Computed values

Within DFT (r2SCAN), CdInCrS4 (Imma) is found to have a crystal density of 4.54 g/cm³, a signed distance to the hull of all other phases (positive above) of 24 meV atom⁻¹ and an atomisation energy per atom of 3.57 eV/atom.
The (211) surface plane of Ga2TeS2 (I4_1md) was studied in r²SCAN+rVV10 (remark: may be polar), where its specific surface energy equals 0.7 J/m2.
Within G0W0 with the Bethe-Salpeter equation (from r²SCAN), Mo2SeS3 (P3m1) (remark: estimated for the indirect exciton, with the direct one at 1.47 eV) is found to have a calculated optical energy gap from BSE on top of G0W0 of 1.03 eV. Experiment gives Mo2SeS3 (alloy, P63/mmc) an optical gap of 1.79 eV (1 layer, photoluminescence).
HfZr5N5 (C2/m) was studied in r²SCANh, where its magnetization M equals 0.0 μ_B/atom.